Computed values

- ErKO$_2$ (#166), ε_[0001] = +0.8%, uniaxial: PET-OMat-S (machine-learned potential) volume 16 Å3/atom; vs measured: unstrained ErKO2 (R-3m): volume = 15.78 Å³/atom (diffraction)
- SrBaNH (#8), (010) plane strained biaxially by -1%: HSE06@PBE calculated min. direct gap 2.879 eV
- ZrCuN$_2$ (#156): PET-MAD-S 1.6 (machine-learned potential) lowest zone-center optical phonon frequency (negative if imaginary) 110.8 cm⁻¹
- MoW (#227): rev-vdW-DF2 bulk modulus 289 GPa
- Sc$_4$PSe$_3$ (#139): SevenNet-0 (machine-learned potential) (remark: without LO-TO splitting) highest-frequency Γ mode without LO–TO splitting 311 cm⁻¹
- LiNaCsSb (#11): PET-MAD-S 1.6+D3(BJ) (machine-learned potential) volume 36 Å3/atom
- GaZr$_4$SiC$_2$ (#187), (10-10) plane strained biaxially by -1.2%: PBEsol D(E) averaged from about 0.2 eV below to about 0.2 eV above E$_F$ 0.344 states/eV per atom, elastic strain energy 4.503 meV atom⁻¹, average in-plane stress (σ$_{xx}$ + σ$_{yy}$)/2 (tensile > 0) -3.728 GPa
- C$_{10}$H$_{10}$I$_2$CdN$_6$O$_2$ (#2): LDA directionally averaged hole effective mass (harmonic mean) 0.853 mₑ